Compound & Space group & System & lab value & Theory & Remark & Result \\
\hline
rhombohedral O$_{6}$PbSc$_{2}$Zr & R32 & external pressure of 16 GPa & - & PET-OMAD-S (machine-learned potential) & - & volume 11.5 Å³/atom \\
GaAlBN3 & P3m1 & - & - & rev-vdW-DF2 & - & lattice constant a 3.004 Å; lattice constant c 20.90 Å; density 3.040 g/cm³; mean distance to the nearest neighbour 1.735 Å \\
MgCd2Zn5O8 & P3m1 & - & - & DFT-PBEsol & - & calculated band gap 0.00 eV \\
AuAlSe2 & P3m1 & - & - & PET-MAD-S 1.6 (machine-learned potential) & - & lowest optical phonon at the zone centre (negative if imaginary) 34.94 cm⁻¹ \\
fcc Mg & - & - & Mg (P63/mmc): volume = 23.79 Å³/atom (diffraction) & PET-OMat-S (machine-learned potential) & - & volume 22.8 Å³/atom \\
SnGeSiN4 & Pm & +1.8% shear strain between [010] and [001] & - & DFT-PBE & doubtful: the k-points may have missed a band edge, or a crossing of bands & hole mass (harmonic mean over directions) 1.685 m_e \\
rhombohedral MoSTe & R3m & +1.2% isotropic strain within the (0001) plane & - & PBE+D3(BJ) & - & lattice constant a 3.364 Å; lattice constant c 18.80 Å; density 6.910 g/cm³; mean distance to the nearest neighbour 2.524 Å; shortest distance from S to its first shell of neighbours 2.426 Å; longest distance from S to its first shell of neighbours 2.426 Å \\
trigonal C$_{8}$Si$_{7}$Sn & P3m1 & - & - & DFT-r2SCAN & - & volume 11.0 Å³/atom \\
hexagonal AlBe$_{3}$Bi$_{2}$P & P$\bar{6}$m2 & external pressure of 4 GPa & - & DFT-PBE & - & change in volume -5.833 % \\
orthorhombic FeS$_{2}$ & - & uniaxial strain ε = +0.8% along [001] & - & PBE0 & - & calculated band gap 2.78 eV \\
orthorhombic Ga$_{2}$La$_{3}$Lu$_{3}$O$_{10}$ & Fmm2 & using the Eu$_{3}$La$_{3}$Ga$_{2}$O$_{10}$ cell parameters & - & DFT-PBEsol & - & calculated smallest direct gap 0.947 eV \\
rhombohedral PbS$_{2}$Sn & R$\bar{3}$m & - & - & PET-OMat-S (machine-learned potential) & - & volume 26.0 Å³/atom \\
trigonal In$_{4}$S$_{2}$SeTe & P3m1 & - & - & DFT (LDA) & - & formation energy -0.47 eV/atom \\
Heusler Co$_{2}$FeSi & - & - & - & DFT-r2SCAN & - & volume 11.0 Å³/atom \\
orthorhombic O$_{2}$Sn & C222$_{1}$ & - & O2Sn (rutile, P42/mnm): highest zone-centre phonon = 782 cm⁻¹ (single crystal, B2g) & PET-OMat-S (machine-learned potential) & without LO-TO splitting & highest zone-center phonon frequency 881 cm-1 \\
hexagonal S$_{2}$Te$_{2}$WZr & P$\bar{6}$m2 & +1% isotropic strain within the (0001) plane & - & rVV10 & - & density of states within about 0.2 eV of the Fermi level 0.571 states/eV per atom \\